{"compound": "monoclinic LuNbP2I2", "space_group": "#6", "method": "PBE+D3(BJ)", "volume [Å³/atom]": 26.3}
{"compound": "cubic K2TaVO6", "space_group": "#225", "method": "PET-OMAD-S (machine-learned potential)", "volume [Å³/atom]": 11.7}
{"compound": "tetragonal HoNiP", "space_group": "#109", "method": "DFT (PBE)", "volume [Å³/atom]": 16.7}
{"compound": "hexagonal mercury selenide", "space_group": "#194", "observed": "HgSe (F-43m): volume = 28.07 Å³/atom (diffraction)", "method": "PBE+D3(BJ)", "volume [Å³/atom]": 23.7}
{"compound": "rock-salt silicon carbide", "observed": "SiC (R3m): volume = 10.33 Å³/atom (diffraction)", "method": "rev-vdW-DF2", "volume [Å³/atom]": 8.3}
{"compound": "rhombohedral sodium yttrium fluoride", "space_group": "#166", "method": "DFT (PBE)", "volume [Å³/atom]": 14.3}
{"compound": "orthorhombic MgHgF4", "space_group": "#65", "system": "(100) plane strained biaxially by +1.6%", "method": "DFT (PBE)", "volume [Å³/atom]": 14.7}
{"compound": "γ′-TaCo3", "observed": "volume = 12.36 Å³/atom (diffraction)", "method": "PET-MAD-S 1.6 (machine-learned potential)", "volume [Å³/atom]": 11.7}
{"compound": "TiSi3O8", "space_group": "P-6m2", "system": "P-6m2 order with 30% unlike pairs", "method": "rigid-ion Morse (force field)", "volume [Å³/atom]": 18.5}
{"compound": "Rb2TaNbO6", "space_group": "Fm-3m", "method": "revTPSS", "volume [Å³/atom]": 13.3}
{"compound": "tetragonal silicon disulfide", "space_group": "#122", "observed": "volume = 21.34 Å³/atom (diffraction)", "method": "DFT (PBE)", "volume [Å³/atom]": 22.8}
{"compound": "rhombohedral ScLaBiFeO6", "space_group": "#146", "system": "(0001) plane strained biaxially by +1.6%", "method": "SevenNet-l3i5+D3(BJ) (machine-learned potential)", "volume [Å³/atom]": 13.1}